compound; space group; measured; theory; spin contribution to the magnetization [T]
Cr2Co3Ni3; Pmmm; -; r2SCAN + spin-orbit coupling; 0.17
VAl12; Im-3; -; r2SCAN + spin-orbit coupling; 0.09
TiFe₂Ni; #123; -; r2SCAN + spin-orbit coupling; 0.91
LaFe3Al9; C2/m; -; r2SCAN + spin-orbit coupling; 0.29
Mg2Ni6B; Fm-3m; -; r2SCAN + spin-orbit coupling; 0.07
VNi₇; #225; -; r2SCAN + spin-orbit coupling; 0.32
FeRhIrAl; #216; -; r2SCAN + spin-orbit coupling; 1.01
TiTa2Nb; F-43m; -; r2SCAN + spin-orbit coupling; 0.22
full-Heusler TiMnRh₂; -; -; r2SCAN + spin-orbit coupling; 1.00
Th6Mn23-type Y6Fe23; Fm-3m; saturation moment per atom 1.49 μB (Th6Mn23 type, bulk magnetization); r2SCAN + spin-orbit coupling; 1.42
CuV₂S₄; #216; -; r2SCAN + spin-orbit coupling; 0.29
TaMnNi₄; #216; -; r2SCAN + spin-orbit coupling; 0.73
CrFeAlB₂; #38; -; r2SCAN + spin-orbit coupling; 0.25
TiCr2Mn3; P4/mmm; -; r2SCAN + spin-orbit coupling; 0.33
TiMnFeGe; #216; -; r2SCAN + spin-orbit coupling; 1.02
Fe2CuGa; P4/mmm; Fe2CuGa (F-43m): saturation moment per atom 0.85 μB (polycrystal, 5 K, SQUID magnetometry at 5 T); r2SCAN + spin-orbit coupling; 1.21
ZnMn2Se4; Fd-3m; -; r2SCAN + spin-orbit coupling; 0.62
FeRuIrGa; F-43m; -; r2SCAN + spin-orbit coupling; 0.91
Fe10GaAl5; I422; -; r2SCAN + spin-orbit coupling; 1.38
Fe5CoRh2; I4/mmm; -; r2SCAN + spin-orbit coupling; 2.19
antiperovskite Co₃InN; -; -; r2SCAN + spin-orbit coupling; 0.69
HfCo₄Cu; #216; -; r2SCAN + spin-orbit coupling; 0.89
KTiVBr6; C2/c; -; r2SCAN + spin-orbit coupling; 0.17
Ti₂VAl; #225; -; r2SCAN + spin-orbit coupling; 0.32